Formula  Symmetry  System  Functional  Remark  Result  measured
Sc2GeSiO7  Cm  -  r2SCAN+D3(BJ)-ATM  doubtful: it includes the strain energy of another functional's geometry  formation energy from the elements -3.1 eV per atom  -
TiCuNiAl  P4mm  -  PET-OMat-S (machine-learned potential)  -  second-order elastic constant C44 90.12 GPa; Poisson's ratio (Voigt–Reuss–Hill average) 0.394  -
MoTiIrAl6  P2  at 7.5 GPa  DFT (PBE)  -  average volume per atom 15 Å3/atom  -
LiYPCl  R3m  +0.75% biaxial strain in the (0001) plane  PBE+D3(BJ)  -  electron band mass 0.80 m_e  -
ScGa2In3N6  Cm  -  DFT (PBEsol)  -  average of the 4 shortest interatomic distances from the In site 2.145 Å  -
TaC  P-6m2  on the lattice of TaN  DFT (PBEsol)  -  second-order elastic constant C13 201.8 GPa; second-order elastic constant C33 881.0 GPa; second-order elastic constant C44 113.5 GPa; Poisson's ratio (Voigt–Reuss–Hill average) 0.311; polycrystalline longitudinal sound velocity 6.422 km s⁻¹; aggregate shear-wave velocity VS 3.365 km s⁻¹  unstrained TaC (face centered cubic, Fm-3m): Poisson's ratio 0.24
fluorite-type CoSi2  Fm-3m  -  DFT (PBE)  -  formation energy from the elements -0.5 eV per atom  formation enthalpy -24.6 kcal/mol (298 K)
MnPt3  P4/mmm  -  DFT (PBEsol)  not the ground state  DOS near EF (about ±0.4 eV) 0.896 states/eV per atom; largest local magnetic moment (spin contribution) 3.561 μB  MnPt3 (Pm-3m): ordered moment 3.6 μB (for Mn)
PtCu  P4/mmm  at 9 GPa  DFT (PBE)  -  average volume per atom 13 Å3/atom  -
Ta4AlC3 MAX phase  -  +2.4% biaxial strain in the (0001) plane  r2SCAN meta-GGA  -  DOS near EF (about ±0.4 eV) 0.296 states/eV per atom; ⟨σ∥⟩ (tension positive) 11.29 GPa  -
Al2TaNbO8  Cm  -  DFT (PBE)  -  hole eff. mass (directional harmonic avg.) 2.815 m_e  -
Ni5Te8  P-3m1  -  PET-OMat-S (machine-learned potential)  -  incompressibility 60 GPa  -
zincblende ScN  -  -  DFT (PBE)  -  average volume per atom 15 Å3/atom  ScN (Fm-3m): volume 11.39 Å³/atom (diffraction)
AlMoN2  P-3m1  at 6 GPa  DFT (PBE)  -  DOS near EF (about ±0.2 eV) 0.282 states/eV per atom; average vF 6.458 10⁵ m/s  -
Zn2SeTe  P-6m2  -  MACE-MPA-0 (machine-learned potential)  -  modulus of rigidity (Hill average) 8.58 GPa; modulus of elasticity (Hill average) 24.59 GPa; second-order elastic constant C11 73.60 GPa; second-order elastic constant C12 58.53 GPa; second-order elastic constant C13 45.71 GPa; second-order elastic constant C33 116.2 GPa  -
Li2CaGeO4  I-42m  -0.5% biaxial strain in the (001) plane  DFT (PBEsol)  -  average volume per atom 11 Å3/atom  unstrained Li2CaGeO4 (I-42m): volume 10.89 Å³/atom (diffraction)